First-principles data

Formula	Space group	System	Theory	Remark	Result	lab value
Nd2CuO4	I4/mmm	+1.5% uniaxial strain along [001], other dimensions held	LDA	-	electronic DOS in a window of about ±0.2 eV centered on the Fermi energy 2.693 states/eV per atom; spin polarization ratio near the Fermi energy 97.27 %; largest single-site spin moment (m$_{max}$) 2.714 Bohr magnetons; E$_{strain}$ 1.824 meV per atom; tension-positive uniaxial stress 3.629 GPa	Nd2CuO4 (I4/mmm): ordered moment = 1.3 μB (for Nd, roughly, at 0.4 K, by neutron scattering, on a single crystal)
ordered In$_{0.8}$Al$_{0.2}$Sb	R3m, no. 160	-	MACE-MPA-0 (machine-learned potential)	-	K$_{0}$ 42 GPa	-
Co$_{3}$Pd	P4/mmm, no. 123	-	PBEsol	-	electronic DOS in a window of about ±0.2 eV centered on the Fermi energy 1.140 states/eV per atom; mean magnitude of the group velocity on the Fermi surface 3.101 10⁵ m/s; spin polarization ratio near the Fermi energy -71.83 %; largest single-site spin moment (m$_{max}$) 1.728 Bohr magnetons; orientationally averaged unscreened plasma frequency 6.560 eV; intraband plasma frequency ω$_{p}$ (E ∥ ab) 6.835 eV	-
HfMoB$_{4}$	Pmmm, no. 47	-	PBEsol	-	electronic DOS in a window of about ±0.2 eV centered on the Fermi energy 0.356 states/eV per atom	-
vanadium(III) oxybromide	-	2D form, in-plane strain: -0.75%, biaxial	PBEsol	-	net spin moment 0.67 μB per atom	-
LuMnC2	Pnma	-	PBE	-	largest single-site spin moment (m$_{max}$) 0.000 Bohr magnetons	-
CsCl-type CoFe	-	-	MACE-MPA-0 (machine-learned potential)	without LO-TO splitting	highest optical phonon frequency at Γ 223 cm-1	-
Ti$_{2}$HfCN$_{2}$	I4/mmm, no. 139	-	SCAN	-	electronic DOS in a window of about ±0.2 eV centered on the Fermi energy 0.355 states/eV per atom	-